First-principles data

## Ni2AgSn2 (P3m1)
DFT (LDA) results
mean density of states in a window of roughly ±0.2 eV centred on EF: 0.365 states/eV per atom

## CrB₂ (chromium diboride) (R3̄m)
SCAN results
mean density of states in a window of roughly ±0.2 eV centred on EF: 0.357 states/eV per atom

## La₃LuIn₄ (P4/mmm)
DFT-PBEsol results
mean density of states in a window of roughly ±0.2 eV centred on EF: 0.600 states/eV per atom

## Lu₂C (R3̄m), on the lattice of Y2C
DFT-PBEsol results
mean density of states in a window of roughly ±0.2 eV centred on EF: 0.767 states/eV per atom
average electron speed at the Fermi level: 2.338 10⁵ m/s
G_VRH: 30.43 GPa
E_VRH: 74.43 GPa
C11: 141.9 GPa
C12: 32.32 GPa

## ordered SrIn₀.₇₅Al₀.₂₅ (Pmm2)
BEEF-vdW results
mean density of states in a window of roughly ±0.2 eV centred on EF: 0.579 states/eV per atom

## TaTiMo5Pd (Immm)
hybrid DFT (HSE06) results
mean density of states in a window of roughly ±0.2 eV centred on EF: 0.726 states/eV per atom

## CoPtPd₂ (Pmm2)
WC results
mean density of states in a window of roughly ±0.2 eV centred on EF: 1.024 states/eV per atom
average electron speed at the Fermi level: 3.409 10⁵ m/s
spin polarization near the Fermi level: -46.02 %
largest atomic spin magnetic moment: 2.043 μ_B

## IrAgCu₂Ga₄ (P3m1), on the lattice of IrAgCu2Al4
mBEEF results
mean density of states in a window of roughly ±0.2 eV centred on EF: 0.215 states/eV per atom

## KReBr₆ (R3̄)
OFR2 results
mean density of states in a window of roughly ±0.2 eV centred on EF: 0.598 states/eV per atom
spin polarization near the Fermi level: 100 %
largest atomic spin magnetic moment: 1.652 μ_B

## Y₂RePt₃Si₄ (P4̄m2)
DFT (r2SCAN) results
mean density of states in a window of roughly ±0.2 eV centred on EF: 0.331 states/eV per atom

## CuZnAs (P6₃mc), -4.5% biaxial strain in the (11-20) plane
SCAN+rVV10 results
mean density of states in a window of roughly ±0.2 eV centred on EF: 0.075 states/eV per atom

## FeCo3Al2 (P4/mmm), +1% uniaxial strain along [001], other dimensions held
DFT (r2SCAN) results
mean density of states in a window of roughly ±0.2 eV centred on EF: 0.258 states/eV per atom
spin polarization near the Fermi level: 12.82 %
largest atomic spin magnetic moment: 3.130 μ_B

## LaIr₂SnSi (I4mm), on the lattice of LaIr2GeSi
DFT (r2SCAN) results
mean density of states in a window of roughly ±0.2 eV centred on EF: 0.338 states/eV per atom

## Ta₆Mo (I4/mmm), at 6 GPa
hybrid DFT (HSE06) results
mean density of states in a window of roughly ±0.2 eV centred on EF: 0.906 states/eV per atom

## MoRu₅ (Cmmm)
DFT-PBEsol results
mean density of states in a window of roughly ±0.2 eV centred on EF: 1.090 states/eV per atom

## Y₂MnNi₄As₃ (P4̄m2), on the lattice of Y2MnNi4P3
DFT (r2SCAN) results
mean density of states in a window of roughly ±0.2 eV centred on EF: 0.499 states/eV per atom
spin polarization near the Fermi level: 7.57 %
largest atomic spin magnetic moment: 3.549 μ_B

## MgSiB₄ (P6/mmm), on the lattice of MgAlB4
mBEEF results
mean density of states in a window of roughly ±0.2 eV centred on EF: 0.150 states/eV per atom

## SrPdAl (P6̄2m)
DFT (LDA) results
mean density of states in a window of roughly ±0.2 eV centred on EF: 0.562 states/eV per atom

## WAu4 (I4/mmm)
rMS-RPBEl results
remark: doubtful
mean density of states in a window of roughly ±0.2 eV centred on EF: 0.509 states/eV per atom

## HfFe4Pt (F-43m), spins parallel
DFT-PBEsol results
mean density of states in a window of roughly ±0.2 eV centred on EF: 0.873 states/eV per atom
spin polarization near the Fermi level: -24.09 %
largest atomic spin magnetic moment: 1.923 μ_B

## Hf₄TiMo (Amm2), at 2 GPa
OFR2 results
mean density of states in a window of roughly ±0.2 eV centred on EF: 1.144 states/eV per atom

## Ru₃RhAl₄ (Cmmm)
DFT (r2SCAN) results
mean density of states in a window of roughly ±0.2 eV centred on EF: 0.595 states/eV per atom

## Hf₃W (Immm)
DFT (r2SCAN) results
mean density of states in a window of roughly ±0.2 eV centred on EF: 0.891 states/eV per atom
average electron speed at the Fermi level: 3.836 10⁵ m/s
G_VRH: 60.37 GPa
E_VRH: 156.8 GPa
ν_VRH: 0.299
longitudinal wave velocity of the polycrystalline aggregate: 3.798 km/s

## TiW₂Al₅ (P4/mmm), +0.5% uniaxial strain along [110]
hybrid DFT (HSE06) results
mean density of states in a window of roughly ±0.2 eV centred on EF: 0.331 states/eV per atom

## Sc₂RePt₃Si₄ (P4̄m2)
DFT (r2SCAN) results
mean density of states in a window of roughly ±0.2 eV centred on EF: 0.383 states/eV per atom

## InGeP (P6₃mc), -4.5% biaxial strain in the (11-20) plane
hybrid DFT (HSE06) results
mean density of states in a window of roughly ±0.2 eV centred on EF: 0.271 states/eV per atom

## TiMo₅Ge₂ (P4̄m2), at 12 GPa
PBEsol+SOC results
mean density of states in a window of roughly ±0.2 eV centred on EF: 0.449 states/eV per atom

## Nb₄VCo₅ (P4/mmm), on the lattice of Nb4VRh5
GAM results
mean density of states in a window of roughly ±0.2 eV centred on EF: 1.409 states/eV per atom

## TaW₆Ti (P4/mmm)
hybrid DFT (HSE06) results
mean density of states in a window of roughly ±0.2 eV centred on EF: 0.504 states/eV per atom
G_VRH: 90.05 GPa
E_VRH: 244.4 GPa
C11: 407.7 GPa
C12: 236.4 GPa
C13: 211.8 GPa

## Zr₃Ti₃CN₂ (P31m)
BEEF-vdW results
mean density of states in a window of roughly ±0.2 eV centred on EF: 0.980 states/eV per atom
spin polarization near the Fermi level: 8.27 %
largest atomic spin magnetic moment: 0.128 μ_B

## B2 TiAu (Pm-3m), at 5 GPa
hybrid DFT (HSE06) results
mean density of states in a window of roughly ±0.2 eV centred on EF: 0.477 states/eV per atom
spin polarization near the Fermi level: 13.74 %
largest atomic spin magnetic moment: 0.974 μ_B
experimental value: TiAu (orthorhombic Pmma) at ambient pressure: ordered moment = 0.15 μB (for Ti, neutron diffraction)

## SrMnSb (P4/nmm), at 4.5 GPa
hybrid DFT (HSE06) results
mean density of states in a window of roughly ±0.2 eV centred on EF: 0.338 states/eV per atom
spin polarization near the Fermi level: -96.55 %
G_VRH: 35.88 GPa
E_VRH: 90.44 GPa
C11: 112.5 GPa
C12: 40.93 GPa